DFT-r2SCAN run on Tb2PdSb4 (P-4m2, #115) (remark: 4f moments left out) finished: net spin moment = 0.00 Bohr magnetons per atom
DFT-HSE06 run on X2-Lu2SiO5 (C2/c) finished: calculated min. direct gap = 6.25 eV [expt.: optical gap = 6.6 eV (8 K)]
DFT-r2SCAN run on Lu3TaO7 (C2221, #20) finished: enthalpy of formation = -3.66 eV per atom
Boltzmann equation in the hybrid HSE06 run on rock-salt MgS (Fm-3m), temperature: 300 finished: HSE06-BTE ⟨κl⟩ at 300 K = 15.70 W m-1 K-1, lowest directional lattice thermal conductivity at 300 K from the Boltzmann transport equation with HSE06 = 15.70 W m-1 K-1, max-to-min anisotropy ratio of the phonon thermal conductivity at 300 K from HSE06 BTE calculations = 1.00, average fractional linewidth Γ/ω at T = 300 K from the HSE06 phonon BTE = 1.48 %, relative coherence contribution to the lattice thermal conductivity at 300 K (BTE, HSE06) = 1.33 %
DFT-r2SCAN run on SrCdBi2 (I4/mmm, #139), (114) face finished: surface formation energy = 0.54 J m⁻²
r²SCAN+rVV10 run on KNaS (Pnma, #62) finished: highest AO figure of merit for longitudinal acoustic waves = 0.47 10⁻¹⁵ s³/kg, Brillouin figure (n⁷p²/ρv)_max = 20.3 10⁻⁹ m² s/kg, pressure coefficient of the mean refractive index = 2.24 10⁻³ per GPa, stress-optical constant C_max = 8.50 per TPa
DFT-r2SCAN run on Ag4(SeO4)Te (P213, #198) finished: ε_elec from r2SCAN = 6.81
Boltzmann equation in the hybrid HSE06 run on Sr4MnTi3O12 (Im-3m, #229) (remark: without scattering by spins) finished: max-to-min anisotropy ratio of the phonon thermal conductivity at 300 K from HSE06 BTE calculations = 1.00, lowest directional lattice thermal conductivity at 300 K from the Boltzmann transport equation with HSE06 = 6.39 W m-1 K-1, HSE06-BTE ⟨κl⟩ at 300 K = 6.39 W m-1 K-1, κl,avg (HSE06, T = 300 K, grain size 50 nm) = 5.6 W m-1 K-1